ScBrI2 (space group C2/m)
functional: DD-r²SCANH
theoretical direct band gap: 2.893 eV

TiNbSi3C5 (space group P3m1)
functional: SevenNet-0 (machine-learned potential)
bulk modulus: 195 GPa

4H-zinc sulfide, external pressure of 7.5 GPa
functional: r2SCAN meta-GGA
V/N: 18.0 Å³/atom
experiment: ZnS (4-layer polytype, P63mc) at ambient pressure: volume 19.81 Å³/atom (diffraction)

Sc4SbTe4 (space group C2/m)
functional: DFT-LDA
density of states within about 0.2 eV of the Fermi energy: 0.367 states/eV per atom

ordered HgSe0.25Te0.75 (space group P-4m2)
functional: PET-MAD-S 1.6 (machine-learned potential)
elastic constant C44: 17.85 GPa
isotropic Poisson ratio (VRH): 0.374
isotropic aggregate VP: 2.659 km s⁻¹
S-wave velocity of the polycrystalline material: 1.192 km s⁻¹
Debye temperature from elastic wave velocities: 123.5 K

Sc3HfNb2P6 (space group C2/m)
functional: PET-OMAD-S (machine-learned potential)
heat of formation: -1.27 eV/atom

KGaSnS4 (space group I-4)
functional: rev-vdW-DF2
theoretical bandgap energy: 2.25 eV
experiment: KGaSnS4 (cubic, Pa-3): band gap 2.1 eV

platinum monoboride (space group Cmcm)
functional: HSE06 hybrid DFT
theoretical bandgap energy: 0.00 eV

In2GaAlAs3P (space group Cm)
functional: HSE06 hybrid DFT
theoretical bandgap energy: 1.28 eV

Ta3TiCN3 (space group P4mm)
functional: r2SCAN meta-GGA
density of states within about 0.2 eV of the Fermi energy: 0.389 states/eV per atom

ordered AlP0.8As0.2 (space group Imm2), external pressure of 8 GPa
functional: GGA-PBEsol
remark: without LO-TO splitting
highest Γ-point phonon frequency: 487 1/cm

Ba4SnGeSeS7 (space group P1)
functional: r2SCAN meta-GGA
electron effective mass m*: 0.55 m_e

In3AlAs3Sb (space group Pmm2)
functional: GGA-PBEsol
bulk modulus: 55 GPa

LiIn3P2Se2 (space group P-4m2)
functional: r²SCAN+D3(BJ)
theoretical direct band gap: 1.319 eV

ZrV3C4 (space group Pm-3m)
functional: r2SCAN meta-GGA
heat of formation: -0.52 eV/atom

TaCrSiC3 (space group P3m1)
functional: PET-OMat-S (machine-learned potential)
remark: without LO-TO splitting
highest Γ-point phonon frequency: 716 1/cm